* copper aluminum tin selenide CuAlSnSe4 (space group I-4, No. 82), (001) in-plane biaxial strain of -2%: PET-OMAD-S (machine-learned potential) lowest optical phonon frequency at Γ (imaginary shown as negative) 58.82 cm^-1
* ordered Sr0.5Ca0.5Sb2 (space group P-1, No. 2), (001) in-plane biaxial strain of +1%: r²SCAN (remark: without LO-TO splitting) highest optical phonon frequency at Γ 170 cm^-1
* Nb-Ag compound Nb2Ag (space group Fmmm, No. 69), in the unit cell of Nb2Cu: HSE DOS near EF (about ±0.2 eV) 0.515 states/eV per atom, Fermi-surface average of vF 5.940 10⁵ m/s
* Sr-Nb-Pt compound SrNb2Pt2 (space group I4/mmm, No. 139): GGA-PBEsol DOS near EF (about ±0.2 eV) 1.165 states/eV per atom
* Ba2VO4 (space group I4/mmm), +3% biaxial strain in the (100) plane: MACE-MPA-0 (machine-learned potential) strain energy 12.36 meV atom⁻¹, ⟨σ∥⟩ (tension positive) 3.974 GPa
* rubidium potassium palladium chloride RbKPdCl4 (space group Pmmm, No. 47): GGA-PBEsol heat of formation -1.42 eV per atom
* La-Lu-Zr-Ga compound La2LuZr3Ga4 (space group C222, No. 21): PET-OMAD-S (machine-learned potential) highest phonon frequency at q = 0 for the cell used in the calculation 207.6 cm^-1, alloy formation enthalpy from the I4/mmm parent compounds LaLu2Ga2 and LaZr2Ga2 33.35 meV atom⁻¹
* Ba4PTe2I (space group I4/mmm, No. 139): TPSS direction-averaged hole mass mh (harmonic mean) 0.617 m_e
* LiSrAs (space group P4/nmm), on the lattice of LiSrP: LDA calculated energy gap 0.60 eV
* Mo3In (space group P4/mmm): HSE elastic stiffness constant C13 132.7 GPa, elastic stiffness constant C33 229.2 GPa, elastic stiffness constant C44 114.7 GPa, ν (Hill average) 0.284, longitudinal wave velocity of the polycrystalline aggregate 5.458 km s⁻¹, isotropic aggregate VS 2.998 km s⁻¹
* 27R-SiC, (0001) in-plane biaxial strain of -0.8%: r²SCAN volume 10.2 Å3/atom; vs measured: unstrained SiC (27-layer polytype, R3m): volume = 10.34 Å³/atom (diffraction)
* AgAlS2 (space group P3m1): GGA-PBEsol volume 17.9 Å3/atom; vs measured: volume = 18.14 Å³/atom (diffraction)
* Cd4SSeTe2 (space group R3m, No. 160): r²SCAN+SOC (remark: doubtful: it includes the strain energy of another functional's geometry) heat of formation -0.64 eV per atom
* lanthanum copper gold germanide La4Cu2AuGe (space group Pmm2, No. 25): GGA-PBEsol average distance from Cu to its 9 nearest neighbors 3.030 Å
* Mg2Al2S3Te2 (space group P-3m1, No. 164), (0001) in-plane biaxial strain of -2.4%: HSE06+D3 lattice constant a 3.834 Å, cell parameter along the c axis 16.27 Å, volumetric mass density 3.639 g/cc, mean distance to the closest neighbouring atom 2.401 Å, shortest bond length from Al to its first coordination sphere 2.159 Å, longest center-to-vertex distance in the Al coordination polyhedron 2.159 Å
* cubic WO3: GGA-PBEsol (remark: without LO-TO splitting) highest optical phonon frequency at Γ 583 cm^-1
* CdGaSbSe (space group R3m): GGA-PBEsol shear modulus (VRH average) 23.39 GPa, modulus of elasticity (Hill average) 61.05 GPa, elastic stiffness constant C11 88.25 GPa, elastic stiffness constant C12 35.04 GPa, elastic stiffness constant C13 31.19 GPa, elastic stiffness constant C33 99.46 GPa
* silver manganese aluminum oxide AgMn2AlO4 (space group I-42m, No. 121): PET-OMat-S (machine-learned potential) (remark: not the ground state) shear modulus (VRH average) 29.66 GPa, modulus of elasticity (Hill average) 81.54 GPa, elastic stiffness constant C11 146.6 GPa, elastic stiffness constant C12 103.9 GPa, elastic stiffness constant C13 95.64 GPa, elastic stiffness constant C33 112.6 GPa
* ordered Hf0.5Zr0.5Cu (space group P4mm, No. 99): GGA-PBEsol heat of formation -0.15 eV per atom
* HfTiSe2Te2 (space group Pm, No. 6): HSE06+D3(BJ) DOS near EF (about ±0.2 eV) 0.184 states/eV per atom
* InAl3N3Sb (space group P3m1): rVV10 volume 15.5 Å3/atom
* barium cadmium gallium germanide BaCdGaGe2 (space group I-4m2, No. 119): optPBE-vdW volume 25.6 Å3/atom
* L12-ordered Fe3Pt: SCAN net magnetic moment μ 2.33 Bohr magnetons per atom; vs measured: saturation moment per atom = 2.2 μB (Cu3Au (L1_2) type, ordered, extrapolated to 0 K, magnetization)
* lanthanum aluminum indium oxide La2AlInO6 (space group R-3, No. 148): LDA (remark: doubtful: it includes the strain energy of another functional's geometry) heat of formation -3.16 eV per atom
* ordered Si1.5Ge0.5C (space group Cm, No. 8): optPBE-vdW volume 14.4 Å3/atom
* InGa3PSb3 (space group P3m1, No. 156), -3% strain applied along the [1-100] axis: PET-OMAD-S (machine-learned potential) strain energy 4.692 meV atom⁻¹, tension-positive uniaxial stress -1.804 GPa
* wurtzite CdSe, +1% strain applied along the [1-100] axis: r²SCAN calculated energy gap 1.06 eV; vs measured: unstrained CdSe (α, P63mc): band gap = 1.74 eV (298 K)
* yttrium scandium nitride YScN2 (space group C2/m, No. 12): GGA-PBEsol heat of formation -1.89 eV per atom
* InPO4 (space group F-43m, No. 216): GGA-PBEsol electron band mass 0.50 m_e
* GeSi5C6 (space group P3m1, No. 156): GW (G0W0@r²SCAN) calculated minimum vertical band gap 4.233 eV
* La6As2SbP3 (space group C2/m, No. 12): GGA-PBEsol bulk elastic modulus 71 GPa
* barium strontium tantalum oxide Ba3SrTa2O9 (space group P-3m1, No. 164), (10-10) in-plane biaxial strain of -1.2%: HSE volume 15.3 Å3/atom; vs measured: unstrained Ba3SrTa2O9 (P63/mmc): volume = 16.34 Å³/atom (diffraction)